Computed values

According to r2SCAN+D3(BJ), SnH2F2 (C2/c, #15) (at 2 GPa) (remark: doubtful) has a cell volume per atom of 11 A^3/atom.
According to r2SCAN meta-GGA, AlTa12Si5C6 (P-62m, #189) has a cell volume per atom of 14 A^3/atom.
At the HSE06+D3 level, C16H8N2 (P-1, #2) (at 1 GPa) shows a cell volume per atom of 10 A^3/atom. Experiment gives C16H8N2 (P-1) at ambient pressure a volume of 10.38 Å³/atom (103 K, diffraction).
At the PET-OMat-S (machine-learned potential) level, Sn2AuPdCu2 (P4/nmm, #129) shows a cell volume per atom of 18 A^3/atom.